DFT results

| crystal | space group | system | theory | remark | result | measured |
|---|---|---|---|---|---|---|
| Al4AuCu | I422 | - | r2SCAN | - | density 6.425 g/cm3; mean nearest-neighbour distance 2.603 Å; unit cell dimension a 6.164 Å; c-axis lattice parameter 5.012 Å; avg. NN distance at the Al site (15 neighbors) 3.006 Å | - |
| TaNi5 | P-62m | -4.5% uniaxial strain along [0001], other dimensions held | PBEsol | - | mean density of states in a window of roughly ±0.2 eV centred on E_F 0.702 states/eV per atom; energy difference ΔE with respect to the unstrained lattice 32.41 meV atom⁻¹; uniaxial stress (tension positive) -21.46 GPa | - |
| GeI2 | R-3m | - | r2SCAN+rVV10 | - | volume 35.7 Å³/atom | GeI2 (P-6m2): volume = 32.94 Å³/atom (diffraction) |
| ordered In0.6Al0.4P0.4As0.6 | R3m | -1% biaxial strain in the (0001) plane | r2SCAN | - | energy difference ΔE with respect to the unstrained lattice 2.328 meV atom⁻¹; mean in-plane normal stress in the tension-positive convention -1.507 GPa | - |
| In2Se | P-3m1 | on the lattice of In2Te | WC | doubtful | mean carrier speed at the Fermi energy 4.991 10⁵ m/s | - |
| CrAsSiO | P4/nmm | - | r2SCAN | doubtful | mean density of states in a window of roughly ±0.2 eV centred on E_F 0.183 states/eV per atom | - |
| Y4AsP2Se | P2/m | - | PET-OMat-S (machine-learned potential) | - | G_H 53.10 GPa; isotropic Young's modulus in the Voigt–Reuss–Hill (VRH) scheme 130.3 GPa; Poisson's ratio (Voigt–Reuss–Hill average) 0.227; polycrystalline P-wave velocity 5.460 km s⁻¹; polycrystalline shear wave velocity 3.247 km s⁻¹; Debye temperature (elastic) 373.4 K | - |
| ordered Zr1.5Ti0.5PSe2 | Pm | - | rVV10 | - | mean density of states in a window of roughly ±0.4 eV centred on E_F 0.389 states/eV per atom; G_H 29.72 GPa; isotropic Young's modulus in the Voigt–Reuss–Hill (VRH) scheme 74.70 GPa; maximum phonon frequency at Γ (simulation cell) 360.4 cm-1; enthalpy of mixing ΔH_mix from the R-3m end members Ti2PSe2 and Zr2PSe2 13.67 meV atom⁻¹; Poisson's ratio (Voigt–Reuss–Hill average) 0.257 | - |
| TaNb2CN2 | Amm2 | - | PBEsol | - | electron-phonon resistivity at 300 K 22.7 μΩ-cm | - |
| Lu2Te3 | P2_1/m | - | r2SCAN | without LO-TO splitting | ω_max(Γ) 163 cm-1 | - |
| RbNa2AgS2 | Pnnm | - | r2SCAN | - | direction-averaged optical dielectric constant 3.513; static refractive index n(0) averaged over directions 1.874 | - |
| PdAuZn | Cm | -2.25% biaxial strain in the (001) plane | PBEsol | - | frequency of the lowest Γ-point optical mode (negative values denote imaginary frequencies) 81.97 cm-1 | - |
| Sc2H2O2SeS | Pm | - | r2SCAN | without LO-TO splitting | ω_max(Γ) 3389 cm-1 | - |
| MoCu2Ni | P4/mmm | on the lattice of MoRu2Ni | LDA | - | total magnetic moment per atom 0.54 Bohr magnetons per atom | - |
| PtAu | Pmma | - | N12 | - | mean density of states in a window of roughly ±0.2 eV centred on E_F 0.742 states/eV per atom; mean carrier speed at the Fermi energy 4.569 10⁵ m/s | - |
| CrRu2Pb | R-3m | - | PBEsol | - | volume 15.2 Å³/atom | - |
| AgIn4AlSe8 | P-42m | - | PBEsol | - | G_H 15.16 GPa; isotropic Young's modulus in the Voigt–Reuss–Hill (VRH) scheme 38.88 GPa; C11 46.08 GPa; C12 27.23 GPa; C13 22.05 GPa | - |
| CuTiF6 | Fm-3m | - | r2SCAN | - | volume 14.4 Å³/atom | - |
| ordered CsAsTe0.5S0.5Se2 | P1 | - | HSE06 | doubtful: it relaxed to a cell whose proportions differ from the given one's by over 8% | volume 37.3 Å³/atom | - |
| InSn | P4/mmm | at 1 GPa | r2SCAN | - | volume 26.4 Å³/atom | - |
| Ti2C | Cmcm | - | MACE-MPA-0 (machine-learned potential) | - | volume 13.1 Å³/atom | - |
| Tl2PBi | I-42d | - | MACE-MPA-0 (machine-learned potential) | - | volume 34.2 Å³/atom | - |
| PbCu2O3 | Cmmm | - | PBEsol | - | volume 13.5 Å³/atom | - |
| KCdYF6 | P312 | - | HSE06 | - | volume 19.0 Å³/atom | - |